Simulation summary

Compound	Space group	Case	Functional	Remark	Result	experiment
RbNbB6O12	R-3c	gap: HSE06, wavelength: 196, thickness: 500	an independent-particle absorption spectrum (r2SCAN+rVV10, shifted to HSE06's gap)	-	calculated absorption onset relative to the band gap 0.01 eV; RI at 196 nm 2.64; optical birefringence at 196 nm 0.325	-
cubic H3LuRh	#221	-	DFT (r2SCAN)	-	mass density 10.00 g/cm^3; cohesion energy 3.91 eV/atom; density of states at the Fermi level 0.25 per eV per atom	-
ScTaO4	I-4m2	-	DFT (r2SCAN)	-	decomposition energy (negative if stable) 31 meV atom⁻¹	-
La4GeI5	C2/m	-	DFT (PBEsol)	-	net magnetic moment μ 0.00 μ_B/atom	-
CsKMo2S6	P1	-	DFT (r2SCAN)	without LO-TO splitting	top zone-centre optical mode 505 cm-1	-
Ba2BiI	R-3m	-	r2SCAN+rVV10	-	mass density 5.50 g/cm^3; decomposition energy (negative if stable) -15 meV atom⁻¹; cohesion energy 3.70 eV/atom	-
monoclinic NaTl3	#10	-	DFT (r2SCAN)	-	mass density 9.15 g/cm^3; decomposition energy (negative if stable) 17 meV atom⁻¹; cohesion energy 1.91 eV/atom; density of states at the Fermi level 0.36 per eV per atom	-
tetragonal CeLiOP	#129	-	DFT (r2SCAN)	-	mass density 4.99 g/cm^3; decomposition energy (negative if stable) 38 meV atom⁻¹; cohesion energy 5.08 eV/atom	-
Sr3In4Pb	Cmcm	-	r2SCAN+rVV10	-	net magnetic moment μ 0.00 μ_B/atom	-
tetragonal SbSn2Te	#123	-	DFT (PBEsol)	-	calculated band gap 0.00 eV	-
ZnGa2ZrN4	R3m	-	r2SCAN+rVV10	without LO-TO splitting	top zone-centre optical mode 754 cm-1	-
Li2ScIn	Fm-3m	-	r2SCAN+rVV10	-	V/N 17.8 Å3/atom	-
trigonal Ba3Nb6O26Si4	#157	-	DFT (r2SCAN)	-	net magnetic moment μ 0.00 μ_B/atom	-
tetragonal GeInLiS4	#82	-	r2SCAN+rVV10	-	mass density 3.27 g/cm^3; decomposition energy (negative if stable) -1 meV atom⁻¹; cohesion energy 3.76 eV/atom	-
monoclinic S4SiSn2	#13	-	r2SCAN+rVV10	-	V/N 26.3 Å3/atom	-
tetragonal ordered Sn0.5Ge0.5Te	#123	-	HSE06 with spin-orbit coupling	-	HSE06+SOC band gap 0.00 eV; signed inversion gap at the HSE06 level (positive if normal, negative if inverted) -0.60 eV; topological gap (HSE06) 0.00 eV	-
L21 CoFe2Si	-	-	DFT (r2SCAN)	-	net magnetic moment μ 1.63 μ_B/atom	saturation moment per atom = 1.3 μB (polycrystal, 1.8 K, SQUID saturation magnetization)
CsCl-type cesium iodide	-	-	r2SCAN+rVV10	-	calculated band gap 4.53 eV	band gap = 6.2 eV
trigonal Ba2CaLaSb3	#158	temperature: 600	r2SCAN+rVV10	-	c-axis lattice thermal conductivity at 600 K from the Boltzmann transport equation with r2SCAN 0.58 W/(m K)	-
Cu2HgSiS4	I-4	-	DFT (r2SCAN)	-	net magnetic moment μ 0.00 μ_B/atom	-
orthorhombic CoMnO4	#65	-	DFT (r2SCAN)	-	heat of formation -1.53 eV/atom	-
monoclinic cadmium tetraphosphide (CdP4)	#14	-	DFT (r2SCAN)	-	max(⟨m_e*⟩, ⟨m_h*⟩) 0.55 m_0	-
trigonal Br2GeLa2	#164	temperature: 300	r2SCAN+D4	-	r2SCAN BTE 4ph share of heat-carrying phonon scattering at T = 300 K 10 %; phonon mean free path at 50% cumulative lattice thermal conductivity at 300 K (BTE, r2SCAN) 32.5 nm	-
orthorhombic Ac2RaS3Te3	#59	-	r2SCAN+rVV10	-	mass density 7.03 g/cm^3; decomposition energy (negative if stable) -16 meV atom⁻¹; cohesion energy 4.80 eV/atom; density of states at the Fermi level 0.13 per eV per atom	-
orthorhombic AsGeRh2	#31	-	r2SCAN with the coupling to phonons	-	electronic heat capacity coefficient γ_el (r2SCAN functional) 1.82 mJ/(mol K²)	-
orthorhombic AgAsNa2	#63	-	DFT (r2SCAN)	-	static relative permittivity 16.4	-
orthorhombic BiCdIO2	#63	-	r2SCAN+D4, averaged at 300 K	-	⟨m_h*⟩ 0.96 m_0	-
NaCl-type GeTh	-	-	DFT (PBEsol)	-	Allen–Dynes logarithmic average frequency 14.0 meV; λ⟨ω²⟩ 24 meV²	-
monoclinic BBiO5Ti	#14	-	HSE06, on the structure from r2SCAN	-	HSE06 electronic dielectric constant 4.88	-
hexagonal BrCu2Sr2	#187	-	phonons alone in PBEsol, at 300 K	-	electron mean free path at 300 K 12.1 nm	-
RaIrSb	P213	-	DFT (PBEsol)	-	calculated band gap 0.00 eV	-
Tl3NbTe4	I-43m	-	hybrid DFT (HSE06)	-	calculated band gap 1.82 eV	-